Q: What does DFT-HSE06 give for Ba3PdNb2O9 (barium palladium niobium oxide) (P-3m1)?
A: The theoretical direct band gap is 3.17 eV.

Task: estimate the DFT-HSE06 result for BCN (Pm).
Answer: theoretical direct band gap 1.01 eV

When CaO (Fm-3m) is measured, the smallest direct gap is 7.08 eV (assigned to Γ though others put the least direct gap at X, at an unstated temperature) and the density is 3.34 g/cm³ (cubic, 298 K).
Task: estimate the DFT-HSE06 result for B1 CaO.
Answer: theoretical direct band gap 5.73 eV, volumetric mass density 3.37 g/cm³ and formation energy with respect to competing phases -919 meV per atom

In experiments on GeS0.25Se0.75 (alloy, Pnma), the band gap is 1.27 eV (nanostructure, diffuse reflectance).
Q: What does DFT-HSE06 give for Ge4Se3S (Pmn21)?
A: The theoretical direct band gap is 1.08 eV, the theoretical energy gap including spin-orbit interaction is 1.01 eV, the volumetric mass density is 5.09 g/cm³ and the formation energy with respect to competing phases is 102 meV per atom.

Q: What does DFT-HSE06 give for MnBrCl (Pmmn)?
A: The theoretical direct band gap is 4.99 eV.

Q: What does DFT-r2SCAN give for AgPH2S (P41)?
A: The theoretical direct band gap is 2.43 eV.

Q: What does r2SCAN+D4 give for SiTeS (P21/c)?
A: The theoretical direct band gap is 1.89 eV.

Task: estimate the DFT-HSE06 result for KInGe4Se10 (I-4).
Answer: theoretical direct band gap 2.87 eV and theoretical energy gap including spin-orbit interaction 2.61 eV

Task: estimate the DFT-HSE06 result for Mn3(AsO4)2 (P21/c).
Answer: theoretical direct band gap 3.52 eV, volumetric mass density 4.29 g/cm³ and formation energy with respect to competing phases -19 meV per atom

Q: What does DFT-HSE06 give for Na2SrGeSb2(PO4)6 (C2/c)?
A: The theoretical direct band gap is 5.30 eV.

Q: What does DFT-r2SCAN give for YCuSeS (P3m1)?
A: The theoretical direct band gap is 2.03 eV.

Q: What does DFT-HSE06 give for NaSnOF3 (P21/c)?
A: The theoretical direct band gap is 4.55 eV, the theoretical energy gap including spin-orbit interaction is 4.56 eV, the volumetric mass density is 4.28 g/cm³ and the formation energy with respect to competing phases is 77 meV per atom.

Q: What does DFT-HSE06 give for Bi2ZnS4 (bismuth zinc sulfide) (Fd-3m)?
A: The theoretical direct band gap is 1.98 eV.

Task: estimate the DFT-HSE06 result for Ag2HfTeO6 (P-31c).
Answer: theoretical direct band gap 1.84 eV

Task: estimate the HSE06+D3 result for LuGaS2 (lutetium gallium sulfide) (R-3m).
Answer: theoretical direct band gap 2.78 eV, theoretical energy gap including spin-orbit interaction 1.63 eV, volumetric mass density 5.61 g/cm³ and formation energy with respect to competing phases 127 meV per atom

Measurements on In0.75Al0.25P (alloy, P63mc) find a band gap of 2.05 eV (nanostructure, 300 K, cathodoluminescence).
Q: What does DFT-HSE06 give for ordered In0.75Al0.25P (P-43m)?
A: The theoretical direct band gap is 2.07 eV.